DFT results

Within DFT (r2SCAN), Bi₂ZnPtO₆ [P2₁/c, monoclinic] is found to have an elastic constant (C46) of -0.5 GPa.

CrCo₂Rh [I4̄m2, tetragonal] was studied in DFT (r2SCAN), where its elastic constant (C11) equals 256 GPa, its elastic constant (C12) equals 134 GPa, its elastic constant (C13) equals 132 GPa, its elastic constant (C33) equals 263 GPa, its elastic constant (C44) equals 149 GPa and its elastic constant (C66) equals 145 GPa.

Heusler Cu₂ZrAl was studied in DFT (r2SCAN), where its unscreened plasma energy of free electrons equals 5.47 eV, its lowest plasmon equals 14.85 eV, its interband onset equals 0.58 eV, its plasmonic quality −ε1/ε2 at 633 nm equals 0.00, its sunlight absorbed by an opaque piece equals 49 % and its daylight through a 10 nm film equals 34 %.

Within DFT (r2SCAN), SrCaAg₄In₂ [R3̄m, rhombohedral] is found to have a permittivity at 633 nm (ε1) of -10 and a permittivity at 633 nm (ε2) of 7.0.

C₁₂H₁₂Cl₄CuN₂ [P1̄, triclinic] was studied in r2SCAN+rVV10, where its electron mass (at 21° from b) equals 3.7 m_e, its electron mass (at 23° from the normal to the bc plane) equals 18 m_e and its electron mass (at 16° from c) equals 39 m_e.

Within hybrid DFT (HSE06), Ba₃Ca₃Mn₂N₈ [P2₁2₁2₁, orthorhombic] is found to have a calculated least direct gap of 1.29 eV.

Within r2SCAN+rVV10 shifted to the HSE06 gap, NaLi₂CeBi₂ [P3̄m1, trigonal] is found to have a calculated onset above band gap of 0.42 eV, an onset of direct absorption at 10 per μm of 1.23 eV, a direct absorption at 589 nm of 51 per μm and an efficiency of an ideal solar cell 0.5 μm thick by direct absorption of 12.4 %.

Within DFT (r2SCAN), ScPd₆Sn₂ [C2/m, monoclinic] is found to have a states at Fermi level with spin-orbit coupling of 0.34 per eV per atom.

Within DFT (r2SCAN), La₄CoIn₁₂ [Im3̄m, cubic] is found to have an elastic constant (C11) of 109 GPa, an elastic constant (C12) of 34.3 GPa and an elastic constant (C44) of 39.0 GPa.

Within hybrid DFT (HSE06), Ni(VO)₂(PO₄)₂·4H₂O [I4/m, tetragonal] is found to have a calculated band gap of 3.88 eV.

Within r2SCAN+U+rVV10 shifted to the HSE06 gap, TiCl₃ [C2/c, monoclinic] is found to have a calculated onset above band gap of 0.06 eV, an onset of direct absorption at 10 per μm of 4.54 eV, a direct absorption at 589 nm of 0.00 per μm and an efficiency of an ideal solar cell 0.5 μm thick by direct absorption of 8.5 %.

Co₂Pd₄As₃ [Amm2, orthorhombic] was studied in DFT (r2SCAN), where its interband ε2 (3 eV) equals 13 and its interband ε2 (5 eV) equals 6.9.

Within DFT (r2SCAN), BaAg₂Zn [R3m, rhombohedral] is found to have a plasma frequency of 4.67 eV, a rms Fermi velocity of 6.73 ×10⁵ m/s, a resistivity times mean free path of 16.6 ×10⁻¹⁶ Ω m², a lowest plasma frequency of 2.83 eV, a highest plasma frequency of 5.36 eV and a resistivity times mean free path along best axis of 13.5 ×10⁻¹⁶ Ω m².

MnCo₂AuN [P4/mmm, tetragonal] was studied in DFT (r2SCAN), where its shear modulus equals 86.9 GPa, its Young's modulus equals 226 GPa, its Poisson ratio equals 0.30, its density equals 10.9 g/cm³, its hydrostatic bulk modulus equals 187 GPa and its universal anisotropy index equals 0.11.

Within hybrid DFT (HSE06), Rb2VI2Cl4 [I4/mmm] is found to have a calculated band gap of 1.40 eV.

Ba2MgPt3Sb4 [P-4m2] was studied in r2SCAN+rVV10, where its wavelength (dip in reflectance) equals 630 nm and its reflectance (dip in reflectance) equals 36 %.

Within DFT (r2SCAN), TmAu [Cmcm, orthorhombic] is found to have a volume of 22.5 Å³/atom. As measured, TmAu (Pm-3m) has a volume of 21.73 Å³/atom (diffraction).

Within hybrid DFT (HSE06), Gd₂SiO₄(CO₃) [P1̄, triclinic] is found to have a calculated band gap of 6.77 eV.

Within DFT (r2SCAN), Fe₂ZnGa [P4/mmm, tetragonal] is found to have a log moment slope with log volume of 0.65 and a hydrostatic bulk modulus of 138 GPa.

Na₄CeNp₃S₈ [R3̄m, rhombohedral] was studied in hybrid DFT (HSE06), where its calculated band gap equals 1.39 eV.

Within r2SCAN+rVV10, ZrSe₂ [I4/m, tetragonal] is found to have a mean Bader basin volume (Zr) of 13.4 Å³ and a mean Bader basin volume (Se) of 34.3 Å³.

Within DFT (r2SCAN), La₃Ir₄Zn₇ [C2/m, monoclinic] is found to have a colour CIELAB (L*) of 80, a colour CIELAB (a*) of 0.00, a colour CIELAB (b*) of 2 and a colour CIELAB (C*) of 2.

Within r2SCAN+rVV10, C₉H₁₆DyNaO₉ [P1̄, triclinic] is found to have a bulk modulus of 13 GPa.

Within r2SCAN+rVV10 shifted to the HSE06 gap, C₁₃H₁₃FN₂OS [P1̄, triclinic] is found to have a refractive index at 589 nm (at 29° from c) of 1.69, a refractive index at 589 nm (at 22° from b) of 1.74 and a refractive index at 589 nm (at 15° from a) of 2.07.

Within r2SCAN shifted to the HSE06 gap, SrLaAlO₄ [I4mm, tetragonal] is found to have an onset of direct absorption at 1 per μm of 5.21 eV, a calculated onset above band gap of 0.65 eV, an onset of direct absorption at 10 per μm of 6.31 eV, a direct absorption at 589 nm of 0.00 per μm and an efficiency of an ideal solar cell 0.5 μm thick by direct absorption of 0.0 %.

Within DFT (r2SCAN), Ti8CN2 [C2/m] is found to have a formation energy of -0.91 eV/atom.

Within DFT (r2SCAN), NbCr₄Al [F4̄3m, cubic] is found to have a permittivity at 633 nm (ε1) of -5.1 and a permittivity at 633 nm (ε2) of 35.

Within DFT (r2SCAN), CaCuMnSe₃ [P2₁/m, monoclinic] is found to have a mean Bader charge (Ca) of 1.50 e, a mean Bader charge (Cu) of 0.32 e, a mean Bader charge (Mn) of 1.22 e and a mean Bader charge (Se) of -1.01 e.

Zr5Si4 [P41212] was studied in DFT (r2SCAN), where its elastic constant (C11) equals 267 GPa, its elastic constant (C12) equals 81.5 GPa, its elastic constant (C13) equals 80.4 GPa, its elastic constant (C33) equals 243 GPa, its elastic constant (C44) equals 83.3 GPa and its elastic constant (C66) equals 100 GPa.

Within r2SCAN+rVV10, the 121Sb Mössbauer spectrum of RuSnSb6 [C2/m] is found to have a mean isomer shift against InSb of -1.17 mm/s.

Within DFT (r2SCAN), BaZnAlSi₂ [I4̄m2, tetragonal] is found to have a colour CIELAB (L*) of 79, a colour CIELAB (a*) of -1, a colour CIELAB (b*) of -1 and a colour CIELAB (C*) of 1.

Ca₂GaN [P2₁/m, monoclinic] was studied in DFT (r2SCAN), where its mean interband ε2 from 800 to 2500 nm equals 6.5.